| compound | symmetry | method | volume [Å³/atom] | observed |
|---|---|---|---|---|
| SrGaSiH | P3m1, No. 156 | DFT-PBE | 19.0 | volume 19.00 Å³/atom (diffraction) |